{"formula": "GaInAg2S4", "sg": "I-42m", "xc": "HSE06", "κ_ph at 300 K along the most thermally conductive direction, from the BTE at the HSE06 level [W/m-K]": 2.11, "relative increase in HSE06 κ_ph at T = 300 K with all elements monoisotopic [%]": 0.51}
{"formula": "YAlN2", "sg": "Pmc21", "xc": "HSE06", "κ_ph at 300 K along the most thermally conductive direction, from the BTE at the HSE06 level [W/m-K]": 30.91, "relative increase in HSE06 κ_ph at T = 300 K with all elements monoisotopic [%]": 0.05}
{"formula": "LaSiTe3", "sg": "P21/c", "xc": "HSE06", "κ_ph at 300 K along the most thermally conductive direction, from the BTE at the HSE06 level [W/m-K]": 1.00}
{"formula": "ULu2O6", "sg": "Immm", "case": "temperature: 300", "xc": "HSE06", "κ_ph at 300 K along the most thermally conductive direction, from the BTE at the HSE06 level [W/m-K]": 6.99, "average lattice thermal conductivity without isotope scattering at 300 K from the Boltzmann transport equation using HSE06 [W/m-K]": 6.58, "4-phonon scattering normalised by total scattering for heat-transporting modes at 300 K (phonon Boltzmann equation, HSE06 hybrid DFT) [%]": 7.0, "phonon mean free path at 50% cumulative lattice thermal conductivity at 300 K (BTE, HSE06) [nm]": 15.4, "κ_L along a at 300 K (HSE06, BTE) [W/m-K]": 6.23, "HSE06-BTE κ_l ∥ b at 300 K [W/m-K]": 6.99}
{"formula": "In2C3N6", "sg": "R-3c", "xc": "HSE06", "κ_ph at 300 K along the most thermally conductive direction, from the BTE at the HSE06 level [W/m-K]": 6.81}
{"formula": "BeZnTe2", "sg": "I-42d", "case": "temperature: 300", "xc": "HSE06", "κ_ph at 300 K along the most thermally conductive direction, from the BTE at the HSE06 level [W/m-K]": 16.47, "average lattice thermal conductivity without isotope scattering at 300 K from the Boltzmann transport equation using HSE06 [W/m-K]": 17.11, "4-phonon scattering normalised by total scattering for heat-transporting modes at 300 K (phonon Boltzmann equation, HSE06 hybrid DFT) [%]": 9.1, "phonon mean free path at 50% cumulative lattice thermal conductivity at 300 K (BTE, HSE06) [nm]": 189.4, "κ_L along a at 300 K (HSE06, BTE) [W/m-K]": 16.47, "HSE06-BTE κ_l ∥ b at 300 K [W/m-K]": 16.47}
{"formula": "Al6C3N2", "sg": "R-3m", "case": "temperature: 300, grain: 20", "xc": "HSE06", "κ_ph at 300 K along the most thermally conductive direction, from the BTE at the HSE06 level [W/m-K]": 26.24, "average lattice thermal conductivity without isotope scattering at 300 K from the Boltzmann transport equation using HSE06 [W/m-K]": 25.14, "4-phonon scattering normalised by total scattering for heat-transporting modes at 300 K (phonon Boltzmann equation, HSE06 hybrid DFT) [%]": 6.4, "phonon mean free path at 50% cumulative lattice thermal conductivity at 300 K (BTE, HSE06) [nm]": 37.0, "κ_L along a at 300 K (HSE06, BTE) [W/m-K]": 26.24, "HSE06-BTE κ_l ∥ b at 300 K [W/m-K]": 26.24}
{"formula": "LiGe2N3", "sg": "Cmc21", "case": "temperature: 300", "xc": "HSE06", "κ_ph at 300 K along the most thermally conductive direction, from the BTE at the HSE06 level [W/m-K]": 56.73, "average lattice thermal conductivity without isotope scattering at 300 K from the Boltzmann transport equation using HSE06 [W/m-K]": 53.75, "4-phonon scattering normalised by total scattering for heat-transporting modes at 300 K (phonon Boltzmann equation, HSE06 hybrid DFT) [%]": 3.0, "phonon mean free path at 50% cumulative lattice thermal conductivity at 300 K (BTE, HSE06) [nm]": 170.2, "κ_L along a at 300 K (HSE06, BTE) [W/m-K]": 37.63, "HSE06-BTE κ_l ∥ b at 300 K [W/m-K]": 50.07}
{"formula": "LaTlSe2", "sg": "R-3m", "case": "temperature: 300", "xc": "HSE06", "κ_ph at 300 K along the most thermally conductive direction, from the BTE at the HSE06 level [W/m-K]": 1.15, "average lattice thermal conductivity without isotope scattering at 300 K from the Boltzmann transport equation using HSE06 [W/m-K]": 1.00, "4-phonon scattering normalised by total scattering for heat-transporting modes at 300 K (phonon Boltzmann equation, HSE06 hybrid DFT) [%]": 25.6, "phonon mean free path at 50% cumulative lattice thermal conductivity at 300 K (BTE, HSE06) [nm]": 4.1, "κ_L along a at 300 K (HSE06, BTE) [W/m-K]": 1.15, "HSE06-BTE κ_l ∥ b at 300 K [W/m-K]": 1.15}
{"formula": "gadolinium vanadate", "sg": "I41/amd", "case": "temperature: 300", "xc": "HSE06", "remark": "without scattering by spins", "κ_ph at 300 K along the most thermally conductive direction, from the BTE at the HSE06 level [W/m-K]": 8.92, "average lattice thermal conductivity without isotope scattering at 300 K from the Boltzmann transport equation using HSE06 [W/m-K]": 7.72, "κ_L along a at 300 K (HSE06, BTE) [W/m-K]": 7.07, "HSE06-BTE κ_l ∥ b at 300 K [W/m-K]": 7.07, "HSE06 lattice thermal conductivity κ_lat in the c direction at 300 K from the phonon Boltzmann equation [W/m-K]": 8.92, "expt.": "thermal conductivity = 8.5 W/(m K) (in the basal plane, 295 K, quasi-one-dimensional flash method), thermal conductivity = 9.5 W/(m K) (single crystal, along c, undoped, approximate literature average)"}
{"formula": "PtNa2O2", "sg": "Immm", "case": "temperature: 300", "xc": "HSE06", "κ_ph at 300 K along the most thermally conductive direction, from the BTE at the HSE06 level [W/m-K]": 48.13, "average lattice thermal conductivity without isotope scattering at 300 K from the Boltzmann transport equation using HSE06 [W/m-K]": 21.18, "4-phonon scattering normalised by total scattering for heat-transporting modes at 300 K (phonon Boltzmann equation, HSE06 hybrid DFT) [%]": 13.1, "phonon mean free path at 50% cumulative lattice thermal conductivity at 300 K (BTE, HSE06) [nm]": 56.1, "κ_L along a at 300 K (HSE06, BTE) [W/m-K]": 48.13, "HSE06-BTE κ_l ∥ b at 300 K [W/m-K]": 8.30}
{"formula": "2H-copper aluminum oxide", "sg": "P63/mmc", "xc": "HSE06", "κ_ph at 300 K along the most thermally conductive direction, from the BTE at the HSE06 level [W/m-K]": 78.91}
{"formula": "SnGa2Te", "sg": "I-42d", "xc": "HSE06", "κ_ph at 300 K along the most thermally conductive direction, from the BTE at the HSE06 level [W/m-K]": 8.72}
{"formula": "SnCs2As2", "sg": "Ibam", "case": "temperature: 300", "xc": "HSE06", "κ_ph at 300 K along the most thermally conductive direction, from the BTE at the HSE06 level [W/m-K]": 1.28, "average lattice thermal conductivity without isotope scattering at 300 K from the Boltzmann transport equation using HSE06 [W/m-K]": 0.65, "4-phonon scattering normalised by total scattering for heat-transporting modes at 300 K (phonon Boltzmann equation, HSE06 hybrid DFT) [%]": 15.9, "phonon mean free path at 50% cumulative lattice thermal conductivity at 300 K (BTE, HSE06) [nm]": 6.5, "κ_L along a at 300 K (HSE06, BTE) [W/m-K]": 0.37, "HSE06-BTE κ_l ∥ b at 300 K [W/m-K]": 0.29}
{"formula": "ferroelectric LiTaO3", "sg": "R3c", "xc": "HSE06", "κ_ph at 300 K along the most thermally conductive direction, from the BTE at the HSE06 level [W/m-K]": 7.28}
{"formula": "chalcopyrite lithium indium telluride", "sg": "I-42d", "case": "temperature: 300", "xc": "HSE06", "κ_ph at 300 K along the most thermally conductive direction, from the BTE at the HSE06 level [W/m-K]": 7.09, "average lattice thermal conductivity without isotope scattering at 300 K from the Boltzmann transport equation using HSE06 [W/m-K]": 5.79, "4-phonon scattering normalised by total scattering for heat-transporting modes at 300 K (phonon Boltzmann equation, HSE06 hybrid DFT) [%]": 21.8, "phonon mean free path at 50% cumulative lattice thermal conductivity at 300 K (BTE, HSE06) [nm]": 156.6, "κ_L along a at 300 K (HSE06, BTE) [W/m-K]": 4.97, "HSE06-BTE κ_l ∥ b at 300 K [W/m-K]": 4.97}
{"formula": "Zn2WO7Se", "sg": "P21", "case": "temperature: 300", "xc": "HSE06", "κ_ph at 300 K along the most thermally conductive direction, from the BTE at the HSE06 level [W/m-K]": 1.30, "average lattice thermal conductivity without isotope scattering at 300 K from the Boltzmann transport equation using HSE06 [W/m-K]": 0.99, "4-phonon scattering normalised by total scattering for heat-transporting modes at 300 K (phonon Boltzmann equation, HSE06 hybrid DFT) [%]": 26.0, "phonon mean free path at 50% cumulative lattice thermal conductivity at 300 K (BTE, HSE06) [nm]": 9.3, "κ_L along a at 300 K (HSE06, BTE) [W/m-K]": 1.26, "HSE06-BTE κ_l ∥ b at 300 K [W/m-K]": 0.88}
{"formula": "Ca2PbSi3O9", "sg": "P-1", "xc": "HSE06", "κ_ph at 300 K along the most thermally conductive direction, from the BTE at the HSE06 level [W/m-K]": 2.17}
{"formula": "Zn2GeSiP4", "sg": "I-4", "case": "temperature: 300", "xc": "HSE06", "κ_ph at 300 K along the most thermally conductive direction, from the BTE at the HSE06 level [W/m-K]": 30.45, "average lattice thermal conductivity without isotope scattering at 300 K from the Boltzmann transport equation using HSE06 [W/m-K]": 31.40, "4-phonon scattering normalised by total scattering for heat-transporting modes at 300 K (phonon Boltzmann equation, HSE06 hybrid DFT) [%]": 6.1, "phonon mean free path at 50% cumulative lattice thermal conductivity at 300 K (BTE, HSE06) [nm]": 664.5, "κ_L along a at 300 K (HSE06, BTE) [W/m-K]": 30.45, "HSE06-BTE κ_l ∥ b at 300 K [W/m-K]": 30.45}
{"formula": "TiSiO4", "sg": "Cmmm", "xc": "HSE06", "κ_ph at 300 K along the most thermally conductive direction, from the BTE at the HSE06 level [W/m-K]": 35.65}
{"formula": "zinc silicate-III", "xc": "HSE06", "κ_ph at 300 K along the most thermally conductive direction, from the BTE at the HSE06 level [W/m-K]": 15.36}
{"formula": "wurtz-stannite copper zinc silicon sulfide", "case": "temperature: 300", "xc": "HSE06", "κ_ph at 300 K along the most thermally conductive direction, from the BTE at the HSE06 level [W/m-K]": 6.92, "average lattice thermal conductivity without isotope scattering at 300 K from the Boltzmann transport equation using HSE06 [W/m-K]": 6.30, "4-phonon scattering normalised by total scattering for heat-transporting modes at 300 K (phonon Boltzmann equation, HSE06 hybrid DFT) [%]": 13.0, "phonon mean free path at 50% cumulative lattice thermal conductivity at 300 K (BTE, HSE06) [nm]": 170.7, "κ_L along a at 300 K (HSE06, BTE) [W/m-K]": 6.47, "HSE06-BTE κ_l ∥ b at 300 K [W/m-K]": 5.40}
{"formula": "molybdenum tribromide", "sg": "P63/mcm", "case": "temperature: 300", "xc": "HSE06+D3", "remark": "without scattering by spins", "κ_ph at 300 K along the most thermally conductive direction, from the BTE at the HSE06 level [W/m-K]": 5.81, "average lattice thermal conductivity without isotope scattering at 300 K from the Boltzmann transport equation using HSE06 [W/m-K]": 2.46, "κ_L along a at 300 K (HSE06, BTE) [W/m-K]": 0.65, "HSE06-BTE κ_l ∥ b at 300 K [W/m-K]": 0.65, "HSE06 lattice thermal conductivity κ_lat in the c direction at 300 K from the phonon Boltzmann equation [W/m-K]": 5.81}
{"formula": "Zn2Pd3O8", "sg": "C2/m", "case": "temperature: 300", "xc": "HSE06", "κ_ph at 300 K along the most thermally conductive direction, from the BTE at the HSE06 level [W/m-K]": 16.31, "average lattice thermal conductivity without isotope scattering at 300 K from the Boltzmann transport equation using HSE06 [W/m-K]": 12.33, "4-phonon scattering normalised by total scattering for heat-transporting modes at 300 K (phonon Boltzmann equation, HSE06 hybrid DFT) [%]": 7.4, "phonon mean free path at 50% cumulative lattice thermal conductivity at 300 K (BTE, HSE06) [nm]": 75.3, "κ_L along a at 300 K (HSE06, BTE) [W/m-K]": 6.23, "HSE06-BTE κ_l ∥ b at 300 K [W/m-K]": 13.93}